We ran DFT (PBE) on AgCrS2 in R3m (-2% uniaxial strain parallel to [0001]) and found that its mean atomic volume is 18.4 A^3/atom. As measured, unstrained AgCrS2 (R3m) has a volume of 17.93 Å³/atom (4 K, diffraction).
When Sr3BaHF7 in Amm2 is calculated with SevenNet-0 (machine-learned potential), the mean atomic volume is 17.7 A^3/atom.
When GaAlO3 in R3m ((0001) biaxial strain, ε = -2%) is calculated with PBE+D4, the mean atomic volume is 9.5 A^3/atom.
We ran LAK on cubic BAs in F-43m ((001) biaxial strain, ε = -2.4%) and found that its mean atomic volume is 13.5 A^3/atom. In the lab, unstrained BAs (F-43m) shows a volume of 13.63 Å³/atom (diffraction).